Calculated properties

NiNaF6 (R-3)
functional: r²SCAN+U
volume: 12.2 Å^3/atom

BiBa2NaH2 (Pnma)
functional: r2SCAN
volume: 30.3 Å^3/atom

NaTi2O4 (P2/m)
functional: r²SCAN+U
volume: 12.4 Å^3/atom
experiment: NaTi2O4 (Pnma): volume = 10.51 Å³/atom (diffraction)

KPt2Se3 (R-3m)
functional: r2SCAN
volume: 25.8 Å^3/atom

P4OS4 (P21)
functional: r²SCAN+D4
volume: 22.0 Å^3/atom

FeNa4O5 (C2/m)
functional: r²SCAN+U
volume: 11.4 Å^3/atom

PrRh2B2 (Fddd), no spin
functional: PBE
volume: 15.0 Å^3/atom

layered LiCoO2 (R-3m)
functional: r²SCAN+rVV10
volume: 7.9 Å^3/atom
experiment: volume = 8.06 Å³/atom (diffraction)